kyanite (Al$_2$SiO$_5$), uniaxially strained by +2% along [001] by DFT (PBE) => length of lattice vector a 5.607 Å, b 7.188 Å, lattice parameter c 8.094 Å, D$_{calc}$ 3.511 g/cc, average distance from each atom to its closest neighbor 1.740 Å, shortest O–neighbor distance in the first coordination shell 1.639 Å [expt.: Al2SiO5 (P-1): a = 7.12, b = 7.848, c = 5.574 Å (single crystal, single-crystal X-ray diffraction, on the paper's own axes); unstrained Al2SiO5 (kyanite, P-1): density = 3.6 g/cm³ (specific gravity)]
trigonal Cd$_5$HgZn$_2$Se$_8$ (P3m1), ε = +2% along [0001], all other strain components zero by Stillinger-Weber (force field) => strain energy 3.087 meV per atom, uniaxial stress σ (positive in tension) 1.863 GPa
tetragonal Ba$_2$ScSbO$_6$ (P4/mmm) by SevenNet-l3i5 (machine-learned potential) => lowest optical-branch frequency at the BZ center (negative for an imaginary mode) 88.14 cm⁻¹
NaNbCl6, sheet by DFT (PBEsol) (remark: doubtful) => directionally averaged hole effective mass (harmonic mean) 3.612 m0
Fe4CoPtNi4 (Pm), +1.5% biaxial strain in the (001) plane by DFT (PBEsol) => net spin moment 1.56 μ_B/atom
rhombohedral Sc$_3$InAlN$_5$ (R3m), uniaxially strained by +2% along [1$\bar{1}$00] by DFT (PBE) => length of lattice vector a 3.221 Å, lattice parameter c 38.41 Å, D$_{calc}$ 5.072 g/cc, average distance from each atom to its closest neighbor 2.212 Å, shortest Sc–neighbor distance in the first coordination shell 2.228 Å, longest Sc–X distance (X = first-shell neighbor) 2.294 Å
monoclinic Pd$_2$Au$_3$Bi$_2$Si$_3$ (P2/m) by PET-OMat-S (machine-learned potential) (remark: doubtful: it relaxed to a cell whose proportions differ from the given one's by over 8%; without LO-TO splitting) => ω$_{max}$(Γ) 309 cm⁻¹
tetragonal BeFeNi$_2$ (P4/mmm), (001)-plane biaxial strain: +2.25% by DFT (PBEsol) => electronic density of states near the Fermi level (within about 0.2 eV) 0.575 states/eV per atom, spin polarization ratio near the Fermi energy -23.79 %, largest local spin magnetic moment μ$_{spin}$ 2.671 μ_B